compound, symmetry, case, functional, remark, result, experiment
cubic B6 Nd1 (110) surface, "Pm-3m, cubic", film thickness 5.8 Å, r2SCAN, -, magnetic moment per atom 0.5 μ_B/atom, -
tetragonal C3 Nb1 Ta1 Ti1, "I4mm, tetragonal", "neutral tantalum vacancy, 30-atom cell, chemical potentials of the pure elements", r2SCAN, -, formation energy 5.4 eV, -
CdCu3O4, P3m1, -, PBE, -, density of states N(E) averaged over approximately EF ± 0.4 eV 0.912 states/eV per atom; spin polarization near EF -16.93 %; maximum local spin moment 0.351 Bohr magnetons, -
CoAuAgGa, P4mm, -, vdW-DF-C09, -, average electron speed at the Fermi level 4.781 10⁵ m/s, -
rock-salt HfC, "Fm-3m, cubic", -, PBEsol, -, formation energy per atom -1.0 eV/atom, "formation enthalpy -230.3 kJ/mol (B1, 298 K)"
tetragonal Co1 Mn1 Ni6, "P4/mmm, tetragonal", "neutral cobalt vacancy, 32-atom cell, chemical potentials of the pure elements", PBEsol, -, formation energy 1.4 eV, -
ScGaN2, R-3m, -, PBEsol, -, formation energy per atom -1.1 eV/atom, -
PbSiGe2, R3m, "(11-20) surface, 6.3 Å film", PBEsol, -, E_vac − EF 4.7 eV, -
double perovskite Cs2AgSbCl6, "Fm-3m, cubic", "neutral cesium vacancy, 30-atom cell, chemical potentials of the pure elements", WC, doubtful: it includes the strain energy of another functional's geometry, formation energy 4.8 eV, -
orthorhombic Mo1 N2 W1 (100) surface, "Imm2, orthorhombic", film thickness 7.2 Å, PBE, -, E_vac − EF 4.4 eV, -
alpha-GeS, -, "selenium substituting for sulfur, 1 in every 16 substituted", r2SCAN+rVV10, -, energy of substitution 0.3 eV, -
rhombohedral Mo1 Se1 Te1, "R3m, rhombohedral", "free-standing 2D crystal, 3-layer slab", PBE+D3(BJ), doubtful, ionization potential (IP) 5.3 eV, -
triclinic In7 P2 S7 Sb7 Te12, "P1, triclinic", mid pair, r2SCAN+D3(BJ), "doubtful: the cells may differ in a second way, such as a distortion that only some of them made, so their differences needn't come from the stated change", pair interaction energy E_int (negative values indicate attraction) 0.399 eV, -
CuPt-ordered GaAlAs2 (11-20) surface, -, film thickness 6.1 Å, MS2, -, CBM depth below vacuum 4.9 eV, -
ferroelectric orthorhombic ZrO2 (100) surface, -, film thickness 7.8 Å, rigid-ion Morse (force field), -, surface energy per unit area 2.1 J/m², "ZrO2 (amorphous): mean surface energy 0.5 J/m² (surface in air, drop solution calorimetry)"
hexagonal Ag1 In1, "P-6m2, hexagonal", -, PBE, -, V/N 21 Å^3/atom, -
orthorhombic YCrO3 (100) surface, -, film thickness 11.1 Å, RPBE, not the ground state, CBM depth below vacuum 3.2 eV, -
rhombohedral Ag1 Br2 Cu1 (11-20) surface, "R3m, rhombohedral", film thickness 4.1 Å, PBEsol, -, ionization potential (IP) 5.0 eV, -
Hf2SSe2Te, P3m1, "neutral Te-on-S antisite, under +1.2% of biaxial strain in the (0001) plane (on the ordered crystal's own axes), 24-atom cell, from the pure elements", PET-OMat-S (machine-learned potential), doubtful: it includes the strain energy of another functional's geometry, formation energy 1.4 eV, -
monoclinic S1 Se1 W1, "Cm, monoclinic", "free-standing 2D crystal, 1 monolayer", HSE06@PBE, -, theoretical band gap 2.2 eV, "S1 Se1 W1 (P3m1): optical gap 1.89 eV (film, 1 layer, 4 K, reflectance contrast and photoluminescence)"
tetragonal Cd4 Mg3 Te8 Zn1, "I-4m2, tetragonal", -, PET-OMAD-S+D3(BJ) (machine-learned potential), -, formation energy per atom -0.4 eV/atom, -
δ-TiH2, -, -, PBEsol, -, formation energy per atom -0.6 eV/atom, "formation enthalpy -144 kJ/mol (cubic, 298 K)"
hexagonal Ag3 Zn1 (0001) surface, "P6_3/mmc, hexagonal", film thickness 6.9 Å, r2SCAN, doubtful, density of states N(E) averaged over approximately EF ± 0.2 eV 0.266 states/eV per atom, -
rhombohedral C1 Hf2 N1, "R-3m, rhombohedral", "oxygen substituting for nitrogen, 1 in every 7 substituted", SevenNet-l3i5 (machine-learned potential), -, energy of substitution -1.4 eV, -